alpha-Fe, +4.5% (111) biaxial strain | PBEsol | density of electronic states g(E) within roughly 0.2 eV on either side of the Fermi level 0.906 states/eV per atom | Fermi velocity averaged over the Fermi surface 4.035 10⁵ m/s | largest atomic spin magnetic moment 2.238 Bohr magnetons | average in-plane normal stress (+ tensile, − compressive) 15.73 GPa [experiment: unstrained Fe (Im-3m): ordered moment = 2.2 μB (for Fe, neutron scattering)]
Fe4Ni3 in C2/m, monoclinic | PBEsol | density of electronic states g(E) within roughly 0.2 eV on either side of the Fermi level 1.076 states/eV per atom | spin polarization ratio near the Fermi energy -44.05 % | largest atomic spin magnetic moment 2.530 Bohr magnetons